First-principles data

tetragonal MgGa6Al in P4/mmm, pressurized to 7.5 GPa; r2SCAN; density of states within about 0.2 eV of the Fermi energy: 0.331 states/eV per atom
LuCo2Ni in P4/mmm; PBEsol; density: 11.03 g/cm³; mean nearest-neighbour (NN) spacing: 2.614 angstrom; lattice parameter a: 3.697 angstrom; cell parameter along the c axis: 3.872 angstrom; ⟨d⟩ from the Co site to its 12 NNs: 2.656 angstrom
cubic Hg3SnS4 in Pm-3m, in the Pb3SnS4 lattice; PBEsol; density of states within about 0.2 eV of the Fermi energy: 0.244 states/eV per atom
Cu3Au-type NbIr3; r2SCAN; lattice parameter a: 3.899 angstrom; density: 18.75 g/cm³; mean nearest-neighbour (NN) spacing: 2.757 angstrom [observed: a = 3.89 Å (L1_2), density = 18.8 g/cm³ (L12)]
VTe2 in P-6m2, spins ferromagnetic; optPBE-vdW; volume per atom: 27.9 Å3/atom [observed: VTe2 (C2/m): volume = 24.47 Å³/atom (diffraction)]
AgCuBi2O2S2 in P-4m2; PBEsol+D3(BJ); average electron effective mass: 0.22 m₀
CeAg3Sb2 in P-3m1; PBEsol+SOC; largest single-site spin moment (m_max): 0.806 Bohr magnetons; largest orbital moment magnitude on any atom: 0.870 Bohr magnetons
monoclinic C20H12I2N4O4 in Cc; LDA (remark: doubtful: it includes the strain energy of another functional's geometry); heat of formation: -0.18 eV atom⁻¹
trigonal InGeP in P3m1, +1.5% biaxial strain parallel to (0001); HSE06; (0001) out-of-plane strain: -0.585 %
BaSrAgBi in F-43m; HLE17 (remark: doubtful); calculated E_g (direct): 0.787 eV
Ti2Nb3Co5 in P4/mmm; rVV10; density of states within about 0.2 eV of the Fermi energy: 0.873 states/eV per atom
rhombohedral RhCo3Ag in R3m; r2SCAN; density: 9.932 g/cm³; mean nearest-neighbour (NN) spacing: 2.525 angstrom; lattice parameter a: 2.640 angstrom; cell parameter along the c axis: 32.20 angstrom; ⟨d⟩ from the Rh site to its 12 NNs: 2.619 angstrom
Mn2AlB2 MAB phase, +1.2% biaxial strain parallel to (100); PBEsol+DMFT; maximum long-time d-shell magnetic moment in the paramagnetic phase: 0.511 Bohr magnetons; instantaneous d-shell moment (maximum over sites): 1.884 Bohr magnetons; quasi-particle mass in units of the bare band mass: 1.659
tetragonal RbCdCl2Br in P4/mmm, uniaxial strain ε = -1% along [001]; HSE06; lattice parameter a: 5.257 angstrom; cell parameter along the c axis: 5.490 angstrom; density: 3.817 g/cm³; mean nearest-neighbour (NN) spacing: 2.869 angstrom; min. Cd–1NN distance: 2.628 angstrom; longest Cd–X distance (X = first-shell neighbor): 2.745 angstrom
Cu2ZnPbS4 in Ama2; HSE06 (remark: doubtful: it includes the strain energy of another functional's geometry); heat of formation: -0.34 eV atom⁻¹
hexagonal ScP in P-6m2, uniaxial strain ε = -1.5% along [11-20]; PBEsol; volume per atom: 18.8 Å3/atom [observed: unstrained ScP (Fm-3m): volume = 18.74 Å³/atom (diffraction)]
Sr5Co2TaO10 in P1; PBE+U; largest single-site spin moment (m_max): 2.540 Bohr magnetons
TaHfW2 in Fm-3m; PET-MAD-S 1.6 (machine-learned potential); volume per atom: 17.5 Å3/atom
rhombohedral Nb4W2RhCu in R-3m; r2SCAN; density of states within about 0.2 eV of the Fermi energy: 0.808 states/eV per atom; modulus of rigidity (Hill average): 72.13 GPa; VRH Young's modulus: 195.1 GPa; elastic constant C11: 324.5 GPa; elastic constant C12: 172.9 GPa; elastic constant C13: 160.1 GPa
orthorhombic FeBi3O7 in C2221; LDA+U (remark: not the ground state); magnetic moment: 0.30 μB per atom
monoclinic BF2 in P21/c; mBEEF; calculated band gap: 5.49 eV
tetragonal Sc5YN6 in P4/mmm; PET-OMat-S+D3(BJ) (machine-learned potential); B_0: 192 GPa
rhombohedral Cs3InF4 in R3m; r2SCAN; heat of formation: -2.66 eV atom⁻¹
Ba2LuWO6 in Fm-3m; PBEsol; volume per atom: 14.2 Å3/atom